ScTiCo2Si2 (P21/m), (001) surface
functional: r2SCAN
remark: on (001)
barrier to splitting gaseous N2 in r2SCAN: 0.00 eV

LiTi$_2$Ta$_6$Nb$_{10}$C$_{15}$S$_6$ (C2/m, monoclinic)
functional: r2SCAN
net moment: 0.00 μB/atom

NaLa$_2$Y$_{11}$N$_{13}$ (P4/mmm, tetragonal)
functional: r2SCAN
volume: 16.3 Å³/atom

Cd$_3$ZnSe$_4$ (P$\bar{4}$3m, cubic), Ag interstitial
functional: r2SCAN+rVV10
volume that one added Ag atom takes up: 16.9 Å³
change of the cell's net moment with one Ag atom added: 0.00 μB

Ac$_2$FeAlO$_6$ (Fm$\bar{3}$m, cubic)
functional: r2SCAN
net moment: 0.00 μB/atom

Mn$_3$Co$_2$Te (Cmcm, orthorhombic)
functional: r2SCAN
volume: 15.1 Å³/atom

IrB (Cmcm), (100) surface
functional: PBEsol
surface energy: 1.26 J/m2

TiRh$_3$Al$_2$ (023) surface (Cmme, orthorhombic)
functional: RPBE
adsorption energy of CO by RPBE: -1.40 eV

ScCu$_3$Al$_2$ (Cmmm, orthorhombic)
functional: r2SCAN
shear modulus: 75 GPa
Young's modulus: 186 GPa

RaPo (Fm$\bar{3}$m, cubic)
functional: r2SCAN+rVV10
energy of formation: -1.75 eV/atom

LaAu2Ge2 (I4/mmm)
functional: r2SCAN
volume: 20.9 Å³/atom

SrCd2As2 (P-3m1)
functional: r2SCAN+rVV10
bulk modulus: 55 GPa

MgZnAl$_2$As$_2$Te$_2$ (Pmc2$_1$, orthorhombic)
functional: HSE06
calculated band gap: 2.25 eV

CrB-type HfPt
functional: r2SCAN
energy of formation: -1.24 eV/atom
expt.: formation enthalpy -226 kJ/mol (experimental value quoted from Gachon et al.)

TaNb$_{11}$Si$_{11}$B (001) surface (Imm2, orthorhombic)
functional: r2SCAN
surface energy: 1.79 J/m2

TbMoSi (001) surface (Pmmn, orthorhombic)
functional: PBEsol
surface energy: 1.02 J/m2

Zn$_8$Al$_7$SbAs$_8$S$_8$ (01$\bar{1}$5) surface (R3m, rhombohedral)
functional: r2SCAN
remark: may be polar
surface energy: 0.69 J/m2

Sr$_2$MgHfO$_5$ (Ima2, orthorhombic)
functional: HSEsol
calculated least direct gap: 5.37 eV
density: 5.93 g/cm³
energy above competing phases: 67 meV/atom

Zr5BSb3 (P63/mcm)
functional: r2SCAN
volume: 20.1 Å³/atom

In$_3$AlO$_6$ (R$\bar{3}$, rhombohedral)
functional: r2SCAN
shear modulus: 78 GPa
Young's modulus: 205 GPa

kravtsovite (PdAg$_2$S)
functional: r2SCAN
density: 8.44 g/cm³
energy above competing phases: 40 meV/atom
cohesive energy: 3.38 eV/atom
states at Fermi level: 0.10 per eV per atom

Al$_3$TaO$_7$ (P$\bar{1}$, triclinic)
functional: r2SCAN
volume: 9.6 Å³/atom

SiHSeF (Pm)
functional: HSE06
calculated least direct gap: 4.88 eV
calculated band gap with spin-orbit coupling: 4.35 eV

TiSi$_2$P$_2$SeS (100) surface (Pnma, orthorhombic)
functional: r2SCAN
work function: 3.96 eV

Lu$_4$SeSI$_4$ (R$\bar{3}$m, rhombohedral)
functional: r2SCAN+D4
density: 7.54 g/cm³
energy above competing phases: 10 meV/atom
states at Fermi level: 0.26 per eV per atom

Zr$_2$Cu$_2$GeSi (P2$_1$/m, monoclinic)
functional: r2SCAN
net moment: 0.00 μB/atom

Ti$_4$SnO$_{10}$ (P$\bar{1}$, triclinic)
functional: the study of doping limits (r2SCAN, against HSE06's band edges)
n-type doping limit below the conduction-band bottom: 0.17 eV
p-type doping limit above the valence-band top: 1.53 eV

MnP-type ZrTe
functional: r2SCAN+rVV10
bulk modulus: 95 GPa

TaNiPd (P4/nmm, tetragonal)
functional: the RPA on formation and cohesion (on r2SCAN's orbitals)
formation energy by the RPA: -0.37 eV per atom
cohesive energy by the RPA: 5.67 eV per atom

Cd$_4$TeS$_7$ (11$\bar{2}$3) surface (R3, rhombohedral)
functional: r2SCAN+rVV10
surface energy: 0.58 J/m2

Ca$_{15}$Zn$_4$BeO$_{20}$ (P1, triclinic)
functional: r2SCANh
calculated least direct gap: 4.13 eV
density: 3.80 g/cm³
energy above competing phases: 78 meV/atom

As2S9 (R32)
functional: r2SCAN+rVV10
net moment: 0.00 μB/atom